| Compound | Space group | Method | Remark | Result | observed |
|---|---|---|---|---|---|
| Al2MoBO6 | Pnma | r2SCAN+U | - | formation energy -2.8 eV/atom | - |
| Bi₅Ni₂ScY₂ | #156 | r2SCAN+rVV10 | the magnetic order is undecided | largest local moment 0.10 μB; net magnetization 0.00 T; absolute spin polarisation at the Fermi level 9 %; ferromagnetic stabilization energy relative to the lowest competing magnetic order 1 meV per magnetic atom | - |
| TiZn₂Te₄ | #164 | r2SCAN+rVV10 | the magnetic order is undecided | largest local moment 0.57 μB; net magnetization 0.00 T; absolute spin polarisation at the Fermi level 0.00 %; ferromagnetic stabilization energy relative to the lowest competing magnetic order 0.0 meV per magnetic atom | - |
| PtSi2As4 | R-3m | r2SCAN+rVV10 | - | calculated density 6.06 g/cc; decomposition energy (negative if stable) 141 meV per atom; cohesive energy (E_coh) 4.18 eV/atom; DOS at the Fermi level 0.09 per eV per atom | - |
| BeRhLi₄H₄ | #99 | DFT (r2SCAN) | - | net magnetization 0.0 μB/atom | - |
| MnGe | P6/mmm | DFT (r2SCAN) | - | bulk modulus B0 127 GPa | MnGe (cubic B20, P213): bulk modulus = 106 GPa (powder, neutron diffraction under pressure) |
| CoTiB | #62 | DFT (r2SCAN) | - | volume 10 Å³/atom | - |
| Al₄Ge₃ | #227 | DFT (r2SCAN) | - | volume 22 Å³/atom | - |